Crystal; Symmetry; Case; Theory; Result; measured
ε-tellurium tetraiodide; -; geometry optimized at the r²SCAN+rVV10 level; HISS; calculated electronic band gap 2.46 eV; -
Ag5SbS4; Cmc21; -; r²SCAN+rVV10; formation energy from the elements -0.17 eV per atom; -
EuGa2Se4; Fddd; -; optB86b-vdW; cell volume per atom 25.9 Å³ per atom; volume = 26.18 Å³/atom (diffraction)
full-Heusler Ru2VSi; -; -; PBE; calculated electronic band gap 0.00 eV; -
Pb4Ga4GeS12; P-421c; -; optB86b-vdW; "lattice parameter along the a axis 12.750 angstrom; lattice parameter c 6.077 angstrom"; a = 12.673, c = 6.128 Å
A15 V3Sn; Pm-3n; -; r²SCAN+rVV10; formation energy from the elements -0.16 eV per atom; formation enthalpy = -66.9 kJ/mol, or -0.173 eV/atom (cubic, 298 K)
neodymium hexaboride; Pm-3m; -; r²SCAN-L; cell volume per atom 10.1 Å³ per atom; volume = 10.05 Å³/atom (diffraction)
Bi2ZnB2O7; Pba2; on the r2SCAN structure; DD-RSH-CAM with spin-orbit coupling; calculated smallest direct gap 4.68 eV; -